DFT results

## C4H12F4O2Se2Sn2 in P-1, triclinic, -1.2% uniaxial strain along [100]
rVV10 results
directionally averaged hole effective mass (harmonic mean): 2.663 m0
E(ε) − E(0): 0.057 meV per atom
tension-positive uniaxial stress: -0.133 GPa

## TiAg in Pm-3m
r2SCAN+SOC results
calculated band-gap energy: 0.00 eV

## Al4 Ga1 Si1 Y2 in Amm2, orthorhombic, +0.75% biaxial strain in the (001) plane
PET-OMat-S (machine-learned potential) results
E(ε) − E(0): 0.627 meV per atom
average in-plane stress (σ_xx + σ_yy)/2 (tensile > 0): 0.783 GPa

## Al3 Se2 Te2 in C2/m, monoclinic, +0.75% biaxial strain in the (100) plane
r²SCAN results
average volume per atom: 23.9 Å3/atom

## Ni1 V1 in P4/mmm, tetragonal, +1% uniaxial strain along [001], other dimensions held
r²SCAN results
electronic DOS in a window of about ±0.2 eV centered on the Fermi energy: 0.871 states/eV per atom
mean Fermi speed: 3.760 10⁵ m/s
E(ε) − E(0): 1.240 meV per atom
tension-positive uniaxial stress: 3.658 GPa

## argon in R-3m, rhombohedral
rev-vdW-DF2 results
calculated lowest direct bandgap: 8.463 eV
experimental value: Ar (fcc, Fm-3m): band gap 14.19 eV

## C1 Mn3 P1 in Cmcm, orthorhombic
r²SCAN results
calculated band-gap energy: 0.00 eV

## Al10 Mg1 O16 in R3m, rhombohedral
r²SCAN results
average volume per atom: 9.3 Å3/atom

## ordered Ga0.25Al0.75P0.5As0.5 in C2, monoclinic
PBEsol+D3(BJ) results
remark: doubtful: it includes the strain energy of another functional's geometry
formation energy per atom: -0.39 eV atom⁻¹

## Si1 Ti1 V1 in P4/nmm, tetragonal
HISS results
calculated band-gap energy: 0.00 eV

## C2 Cl2 F1 N1 S1 in P212121, orthorhombic, +3.6% biaxial strain in the (001) plane
HSE06+D3 results
average volume per atom: 21.8 Å3/atom
experimental value: unstrained C2 Cl2 F1 N1 S1 (P212121): volume 20.56 Å³/atom (193 K, diffraction)

## Ta2Cu in Fmmm, on the lattice of Ta2Au
OFR2 results
electronic DOS in a window of about ±0.2 eV centered on the Fermi energy: 0.761 states/eV per atom
mean Fermi speed: 4.556 10⁵ m/s

## potassium peroxide in Cmce, orthorhombic, +0.75% uniaxial strain along [100]
mBJ results
directionally averaged hole effective mass (harmonic mean): 7.369 m0

## Al2 Cl2 S1 Se1 in Pm, monoclinic, -1.2% uniaxial strain along [010]
r2SCAN+D3(BJ) results
photon energy at which the absorption coefficient reaches 10 μm⁻¹: 5.012 eV
reflectivity R(λ = 589 nm): 12.23 %
index of refraction at 589 nm: 2.076
Im(ñ) at 589 nm: 0.000
index of refraction at 193 nm: 2.776
Im(ñ) at 193 nm: 1.573

## F1 O2 Pd1 in C2221, orthorhombic, +1.5% biaxial strain in the (010) plane
PET-OMAD-S (machine-learned potential) results
E(ε) − E(0): 2.377 meV per atom
average in-plane stress (σ_xx + σ_yy)/2 (tensile > 0): 2.073 GPa

## TaW3C2N2 in Cm, -1.6% uniaxial strain along [001]
SCAN results
electronic DOS in a window of about ±0.2 eV centered on the Fermi energy: 0.194 states/eV per atom